## RuNiCu2 in #123
LAK results
remark: doubtful
volume: 13.0 Å³ per atom

## NbSiC2 in #186
DFT-PBE results
volume: 12.4 Å³ per atom

## AuLaO2 in P63/mmc
DFT-PBE results
volume: 19.7 Å³ per atom

## Y6ScInN8 in #166
DFT-PBEsol results
volume: 13.7 Å³ per atom

## GeBi4Te7 in #164
rev-vdW-DF2 results
volume: 33.4 Å³ per atom

## FeB4 in #58, -1.5% biaxial strain in the (010) plane
PET-OMAD-S (machine-learned potential) results
volume: 6.9 Å³ per atom
experiment: unstrained FeB4 (Pnnm): volume = 7.28 Å³/atom (diffraction)

## InGa2Al3As2P4 in #1
PET-MAD-S 1.6 (machine-learned potential) results
volume: 22.0 Å³ per atom

## Mo3CrN4 in #164, +0.8% uniaxial strain along [1-100]
DFT-PBEsol results
volume: 9.4 Å³ per atom

## rhombohedral MoS2
r²SCAN+rVV10 results
volume: 18.0 Å³ per atom
experiment: volume = 17.73 Å³/atom (diffraction)

## TaW2MoP4 in #38
PET-OMat-S (machine-learned potential) results
volume: 14.9 Å³ per atom

## Ta5Al2C3 in #166, at 16 GPa
DFT-r2SCAN results
volume: 12.8 Å³ per atom

## Bi3FeAl2O9 in P4/mmm
DFT-PBE results
volume: 11.1 Å³ per atom

## Ca4NSbBr2 in #119, at 2 GPa
DFT-PBEsol results
volume: 24.8 Å³ per atom

## Ba2SnPbO6 in P4/mmm, at 12 GPa
DFT-r2SCAN results
volume: 13.9 Å³ per atom

## VTiSi2 in #65, -1.5% uniaxial strain along [001]
MACE-MPA-0 (machine-learned potential) results
volume: 13.7 Å³ per atom

## BiAlO3 in R-3c
DFT-PBE results
volume: 11.1 Å³ per atom

## CP2 in #205
DFT-PBEsol results
volume: 11.5 Å³ per atom

## SrErMn10 in #47
DFT-PBE results
volume: 15.6 Å³ per atom

## Ge5Si in #44, +0.75% biaxial strain in the (001) plane
DFT (LDA) results
volume: 21.6 Å³ per atom

## AgS4Cl in #141
PET-OMat-S (machine-learned potential) results
volume: 26.1 Å³ per atom

## ScPb2TaO6 in P4/mmm, started as Pmmm
SevenNet-l3i5 (machine-learned potential) results
volume: 13.8 Å³ per atom

## cuprite (Cu2O)
DFT (LDA) results
volume: 12.2 Å³ per atom
experiment: volume = 12.97 Å³/atom (diffraction)

## ordered Hf0.6Ti0.4O2 in #139
rSCAN results
volume: 10.1 Å³ per atom

## Sc4Te2Se in #166, -3% biaxial strain in the (0001) plane
PET-OMAD-S (machine-learned potential) results
volume: 22.7 Å³ per atom